DFT results

1. RuFeCl6, 2D sheet: DFT-PBEsol electron work function 6.11 eV
2. hexagonal close-packed Ni, spin-polarized, FM: DFT-PBE mean atomic volume 10.9 Å^3/atom; vs observed: Ni (Fm-3m): volume 10.94 Å³/atom (diffraction)
3. hexagonal-diamond Ge, applied [11-20]–[0001] shear of +2.4%: DFT-PBEsol calculated bandgap 0.00 eV
4. 19H-SiC (P3m1), +1.2% biaxial strain in the (0001) plane: Vashishta (force field) mean atomic volume 10.5 Å^3/atom; vs observed: unstrained SiC (P3m1): volume 10.34 Å³/atom (diffraction)
5. SnSiGeO6 (No. 1), -4.5% biaxial strain parallel to (001): DFT-PBE strain energy 11.49 meV/atom, average in-plane normal stress (+ tensile, − compressive) -2.834 GPa
6. alpha-Si3N4 (P31c): GFN1-xTB (tight binding) calculated bandgap 4.78 eV; vs observed: optical gap 5.6 eV (powder, diffuse reflectance edge)
7. PbB2SnO6 (R-3): PW91 hole effective mass mh* harmonically averaged over directions 1.855 m0
8. VNiSi (No. 216): vdW-DF2 net spin moment 0.33 μB/atom